Relaxed structures from a DFT study of ZnSe (F-43m) with Al on 3.12% of the Zn sites (6.9×10²⁰ cm⁻³); periodic array of neutral dopants, at the undoped r2SCAN lattice

They can include metastable forms, forms that only their symmetry keeps from distorting, and reference structures, such as a clean host or a free molecule. Many lattices were held, and may come from another functional.

A doped cell (1 Al, 32 Se and 31 Zn atoms), relaxed in r2SCAN on the undoped crystal's lattice:
64
Lattice="11.333 0 0 0 11.333 0 0 0 11.333" pbc="T T T"
Zn 8.483 2.848 0.027
Zn 5.666 5.666 -0.001
Zn 2.852 8.477 0.032
Se 1.399 1.393 1.395
Se 7.078 1.414 1.414
Se 4.246 4.244 1.416
Se 9.917 4.253 1.415
Se 1.416 7.072 1.415
Se 7.089 7.087 1.416
Se 4.259 9.914 1.415
Se 9.939 9.933 1.394
Zn 8.484 0.028 2.845
Zn 5.666 2.836 2.836
Zn 11.303 2.848 2.848
Zn 2.838 5.662 2.837
Zn 8.497 5.667 2.836
Zn 0.031 8.478 2.85
Zn 5.671 8.494 2.838
Zn 2.856 11.301 2.851
Se 4.247 1.416 4.244
Se 1.416 4.244 4.243
Se 7.084 4.249 4.249
Se 4.251 7.082 4.249
Se 9.918 7.086 4.244
Se 7.089 9.918 4.243
Se 9.917 1.414 4.255
Se 1.419 9.914 4.253
Zn 5.668 0 5.667
Zn 2.838 2.838 5.662
Zn 8.497 2.837 5.668
Zn 0.001 5.666 5.667
Zn 5.667 5.666 5.666
Zn 2.839 8.495 5.668
Zn 8.495 8.495 5.661
Zn 0.003 11.332 5.664
Se 1.419 1.415 7.076
Se 7.09 1.415 7.088
Se 4.251 4.249 7.082
Se 9.918 4.243 7.088
Se 1.418 7.087 7.088
Se 7.084 7.082 7.082
Se 4.246 9.915 7.088
Se 9.919 9.913 7.073
Zn 2.852 0.029 8.481
Zn 0.03 2.848 8.481
Zn 5.671 2.837 8.495
Zn 2.839 5.666 8.495
Zn 8.495 5.662 8.493
Zn 5.665 8.495 8.495
Zn 11.303 8.477 8.48
Zn 8.485 11.298 8.477
Se 4.258 1.415 9.916
Se 9.938 1.392 9.933
Se 7.089 4.244 9.916
Se 1.418 4.253 9.915
Se 4.246 7.087 9.915
Se 9.917 7.073 9.915
Se 1.397 9.933 9.936
Se 7.08 9.914 9.915
Zn 2.853 2.848 11.305
Zn 0.001 5.662 11.33
Zn 8.483 8.478 11.303
Al 0.002 11.331 11.331
Zn 5.668 11.33 11.33
